Computed values

tetragonal Al2O6W (P42/mnm), (001) slab, outermost layer AlO2, subsurface WO2, from the bulk band edges by HSE06 → ionization potential (IP) 6.3 eV
monoclinic AgAuO4Sr2 (C2/m), (010) slab, outermost layer O, subsurface 2 Sr, from the bulk band edges by HSE06 → ionization potential (IP) 4.2 eV
tetragonal BeCu2Se4Si (I-42m), (001) slab, outermost layer a half-occupied layer of Cu, subsurface 2 Se, from the bulk band edges by HSE06 → ionization potential (IP) 4.9 eV
CoGeS (P21/c), (100) surface, ending in S over Co, from the bulk band edges by HSE06 → ionization potential (IP) 5.4 eV
C5H6O6U (P21/c), (011) surface, ending in O over half a plane of O and H, from the bulk band edges by r2SCAN+rVV10 → ionization potential (IP) 8.0 eV
monoclinic BaCuP3Si2 (P21/m), (010) slab, outermost layer BaCuP, subsurface SiP, from the bulk band edges by r2SCAN → ionization potential (IP) 3.7 eV
monoclinic Cl4ErNa (P2/c), (010) slab, outermost layer 2 Cl, subsurface Na, from the bulk band edges by r2SCAN+rVV10 (remark: 4f levels left out) → ionization potential (IP) 7.7 eV
Ge3(PO4)F3 (R3), (10-10) surface, ending in half a plane of F over Ge (out of GeF), GeO (out of Ge2O) and O, from the bulk band edges by HSE06 → ionization potential (IP) 7.8 eV
monoclinic CsI4 (P21/c), (001) slab, outermost layer CsI, subsurface I, from the bulk band edges by r2SCAN+rVV10 → ionization potential (IP) 5.5 eV
Cd2ZnO3 (Imm2), (010) surface, ending in Cd over O, from the bulk band edges by r2SCAN → ionization potential (IP) 5.7 eV
tetragonal barium copper sulfide fluoride (BaCuSF) (P4/nmm), (101) slab, outermost layer S, subsurface CuF, from the bulk band edges by r2SCAN → ionization potential (IP) 3.8 eV
orthorhombic Br3InMg (Pnma), (100) slab, outermost layer In, subsurface Br, Br, Mg, In, Br, Br and Mg, from the bulk band edges by HSE06 → ionization potential (IP) 4.9 eV
K2CdSb(SH)S3 (P-1), (011) surface, ending in SH over K, from the bulk band edges by HSE06 → ionization potential (IP) 5.5 eV
orthorhombic O5SiZn2 (Imm2), (110) slab, outermost layer a half-occupied layer of O, subsurface ZnO, from the bulk band edges by r2SCAN → ionization potential (IP) 7.1 eV
lakargiite (calcium zirconium trioxide), (010) slab, outermost layer O, subsurface Zr, from the bulk band edges by HSE06 → ionization potential (IP) 7.0 eV
niobium iron antimonide half-Heusler, (100) slab, outermost layer a half-occupied layer of Fe, subsurface NbSb, from the bulk band edges by r2SCAN → ionization potential (IP) 4.1 eV
orthorhombic N2Pr4Te3 (Pnma), (011) slab, outermost layer Te, subsurface Pr, from the bulk band edges by HSE06 (remark: 4f levels left out) → ionization potential (IP) 4.9 eV
C2H3ClCuN (Pnma), (001) surface, ending in CuH over N, from the bulk band edges by r2SCAN+rVV10 → ionization potential (IP) 5.0 eV
dolomite-type SrSn(BO3)2 (R-3), (01-12) surface, ending in half a plane of O over B, O, half a plane of O and SrSn, from the bulk band edges by HSE06 → ionization potential (IP) 8.7 eV
rhombohedral F6PtZn (R-3), (11-26) slab, outermost layer 2 F (out of 3 F), subsurface F (out of 3 F) and ZnPt, from the bulk band edges by r2SCAN → ionization potential (IP) 9.3 eV
orthorhombic caesium lead bromide, (001) slab, outermost layer 2 Br, subsurface Br, from the bulk band edges by r2SCAN+rVV10 → ionization potential (IP) 5.6 eV; vs experiment: CsPbBr3 (Pnma): ionisation energy 5.8 eV (film)
tetragonal Al2Se4Te (I4/m), (110) slab, outermost layer a half-occupied layer of Te, subsurface Se, from the bulk band edges by r2SCAN+rVV10 → ionization potential (IP) 5.3 eV
monoclinic Bi2O5Sr2 (P21/m), (100) slab, outermost layer O, subsurface Bi, from the bulk band edges by r2SCAN → ionization potential (IP) 5.2 eV
orthorhombic ordered Ga0.2Al0.8Sb (Imm2), (010) slab, outermost layer AlSb, subsurface AlSb and GaSb, from the bulk band edges by r2SCAN+rVV10 → ionization potential (IP) 5.0 eV